Calculated properties

optPBE-vdW run on MgAgGaS3 (space group Cm) finished: calculated band gap E_g = 0.86 eV
HSE06 run on Li3ClI2 (space group Imm2), +1.5% biaxial strain in the (001) plane finished: calculated lowest direct band-gap energy E_dir = 5.300 eV
DD-r²SCANH+SOC run on Hf2Sn3S10 (space group P-3m1) finished: calculated lowest direct band-gap energy E_dir = 2.805 eV
SG4 run on Cu2SiS3 (space group Cmc21), +2% uniaxial strain along [100], other dimensions held finished: calculated band gap E_g = 1.26 eV [measured: unstrained Cu2SiS3 (Cc): band gap 2.56 eV (powder)]
r2SCAN run on AgMgBi (space group C2/m) finished: N(E) within ~0.2 eV of E_F = 0.084 states/eV per atom
r2SCAN run on ordered Sr2Se0.5S2.5 (space group Cm) finished: lowest zone-centre optic mode frequency (negative when imaginary) = 53.77 cm^-1, average high-frequency dielectric constant = 5.770, static refractive index n(0) averaged over directions = 2.402
PET-OMat-S (machine-learned potential) run on TiMo6 (space group R-3m) finished: elastic stiffness c44 = 106.5 GPa, Poisson's ratio (Voigt–Reuss–Hill average) = 0.327, polycrystalline longitudinal sound velocity = 6.101 km/s, speed of sound (shear waves, polycrystal) = 3.094 km/s, Θ_D (elastic) = 411.8 K
DD-RSH-CAM run on NaSr2CsCl6 (space group R3) finished: calculated lowest direct band-gap energy E_dir = 8.746 eV
PBEsol run on Lu2Si2O7 (space group C2/m) finished: G_VRH = 65.48 GPa, isotropic Young's modulus in the Voigt–Reuss–Hill (VRH) scheme = 172.0 GPa, frequency of the highest optical mode at Γ in the computed cell = 1088 cm^-1, Poisson's ratio (Voigt–Reuss–Hill average) = 0.313, polycrystalline longitudinal sound velocity = 6.220 km/s, speed of sound (shear waves, polycrystal) = 3.243 km/s [measured: Young's modulus 178 GPa]
PBEsol run on MoN2 (molybdenum dinitride) (space group P63/mmc), under 5 GPa pressure finished: volume = 9.2 A^3/atom
r2SCAN run on Sc3CoPd2 (space group P4/mmm) finished: B_0 = 113 GPa
PBEsol run on Mg4IrPtSi2 (space group P-6m2) (remark: without LO-TO splitting) finished: highest Γ-point phonon frequency = 359 cm^-1